Task: estimate the HSEsol result for triclinic AlScGa₄In₂S₁₂ [P1].
Answer: theoretical minimum direct energy gap 2.105 eV

Q: What does r2SCAN give for monoclinic B₂NP [C2/m]?
A: The theoretical minimum direct energy gap is 1.379 eV.

Task: estimate the HSE06@PBE result for HfZrSi2O8 [I-4m2] (-4.5% biaxial strain in the (001) plane).
Answer: theoretical minimum direct energy gap 7.763 eV

In the lab, BiSBr (Pnma) shows a smallest direct gap of 2.25 eV (nanostructure, optical absorption).
Q: What does LDA give for demicheleite-(Br) (BiSBr) [Pnma] (+2.25% uniaxial strain along [010])?
A: The theoretical minimum direct energy gap is 1.755 eV.

Experimentally, SnO2 (P42/mnm) has a band gap of 3.6 eV (tetragonal).
Task: estimate the GW (G0W0@PBE) result for tetragonal rutile tin dioxide.
Answer: theoretical minimum direct energy gap 2.343 eV

Q: What does GW (G0W0@PBE) give for trigonal LaYO₃ (lanthanum yttrium oxide) [P3m1] (under uniaxial strain of -2.25% in the [11̄00] direction)?
A: The theoretical minimum direct energy gap is 6.101 eV.

Q: What does HSE03 give for tetragonal InScLa₂O₆ [P4/mmm]?
A: The theoretical minimum direct energy gap is 3.921 eV.

Task: estimate the PBE+D3 result for InGa3Se3S [P3m1] (-2.4% biaxial strain in the (0001) plane).
Answer: theoretical minimum direct energy gap 1.227 eV

As measured, unstrained CdSnO3 (Pnma) has a band gap of 3.0 eV (powder).
Q: What does HSE06@PBE give for CdSnO3 [R32] (+2.25% uniaxial strain along [1-100], other dimensions held)?
A: The theoretical minimum direct energy gap is 2.014 eV.

Q: What does PBE give for KCuH2Te2 [Pm] (on the lattice of KNaH2Te2)?
A: The theoretical minimum direct energy gap is 1.038 eV.

Task: estimate the HSE03 result for hexagonal TiSiO₄ (titanium orthosilicate) [P6₃mc].
Answer: theoretical minimum direct energy gap 5.377 eV

Task: estimate the PBE0@PBE result for rhombohedral HfLi₈O₆ [R3̄] (-1.2% equibiaxial strain in (112̄0)).
Answer: theoretical minimum direct energy gap 8.272 eV

In experiments on unstrained GaInO3 (β-Ga2O3 type, C2/m), the band gap is 3.3 eV (approximate).
Q: What does PBEsol give for rhombohedral GaInO₃ [R3c] (-0.8% equibiaxial strain in (0001))?
A: The theoretical minimum direct energy gap is 1.835 eV.

Task: estimate the PBE0 result for monoclinic In₃Ga₂ScN₆ [C2/m] (under uniaxial strain of +3% in the [001] direction).
Answer: theoretical minimum direct energy gap 2.992 eV

Measurements on MgSiN2 (Pna21) find a smallest direct gap of 6.35 eV (film, optical transmittance).
Task: estimate the HSE06 result for trigonal MgSiN₂ (magnesium silicon nitride) [P3m1].
Answer: theoretical minimum direct energy gap 2.865 eV

Measurements on ZnF2 (P42/mnm) find a band gap of 7.0 eV.
Q: What does PBE0@PBE give for ZnF2 [P6222]?
A: The theoretical minimum direct energy gap is 7.503 eV.

Q: What does r2SCAN give for MgZn7S6Se2 [P3m1]?
A: The theoretical minimum direct energy gap is 2.157 eV.

Measurements on YNbO4 (monoclinic fergusonite, C2/c) at ambient pressure find a band gap of 4.56 eV (powder, 300 K, diffuse reflectance).
Task: estimate the HSE06@PBE result for tetragonal YNbO₄ (yttrium niobate) [P4̄m2] (at a pressure of 6 GPa).
Answer: theoretical minimum direct energy gap 4.284 eV

Q: What does HSE06 give for rhombohedral HgCdSSe [R3m]?
A: The theoretical minimum direct energy gap is 0.795 eV.

Task: estimate the GW (G0W0@PBE) result for trigonal ZnCd₂MgS₄ [P3m1] (+1.5% equibiaxial strain in (0001)).
Answer: theoretical minimum direct energy gap 2.632 eV

Q: What does HSE06@PBE give for PbHgS2 [R3m]?
A: The theoretical minimum direct energy gap is 1.749 eV.

Q: What does PBEsol give for monoclinic TiHfPbCaO₆ [Pm] (remark: doubtful: the cell's symmetry or starting geometry may have kept it from a lower structure)?
A: The theoretical minimum direct energy gap is 2.839 eV.

Q: What does LDA give for trigonal Sn₃S₂Se₄ [P3̄m1]?
A: The theoretical minimum direct energy gap is 0.826 eV.

Measurements on unstrained PbHfO3 (perovskite, Pbam) find a band gap of 3.4 eV (optical measurement).
Q: What does PBEsol give for tetragonal PbHfO₃ (lead hafnate) [I4/m] (+3% equibiaxial strain in (001))?
A: The theoretical minimum direct energy gap is 2.374 eV.

Q: What does LAK give for orthorhombic GaAlPAs [Pmc2₁] (+2.4% shear deformation between [001] and [010])?
A: The theoretical minimum direct energy gap is 2.018 eV.

Q: What does HSE06@PBE give for rhombohedral K₃CO₃F [R3̄c] (under biaxial strain of +2% in the (101̄0) plane, other dimensions fixed)?
A: The theoretical minimum direct energy gap is 5.456 eV.

Q: What does PBE give for thortveitite-type indium disilicate (-3% equibiaxial strain in (100))?
A: The theoretical minimum direct energy gap is 3.305 eV.

Task: estimate the HSE06@PBE result for BaCaZr2O6 [Pmm2] (on the lattice of BaSrZr2O6).
Answer: theoretical minimum direct energy gap 5.454 eV

Measurements on CdZnSe2 (alloy, F-43m) find a band gap of 2.1 eV (experimental value quoted from Adachi's 2009 compilation).
Q: What does PBEsol0 give for CdZnSe2 [P3m1]?
A: The theoretical minimum direct energy gap is 2.046 eV.

Task: estimate the PBEsol0 result for thortveitite-type yttrium disilicate (+1.12% shear deformation between [010] and [100]).
Answer: theoretical minimum direct energy gap 7.143 eV

Q: What does HSE06@PBE give for monoclinic GeSi₃ [Cm] ([100] axis strained by +1.5%, remaining dimensions unchanged)?
A: The theoretical minimum direct energy gap is 1.275 eV.

Task: estimate the HSE06@PBE result for orthorhombic LaAsTe [Pnma].
Answer: theoretical minimum direct energy gap 0.441 eV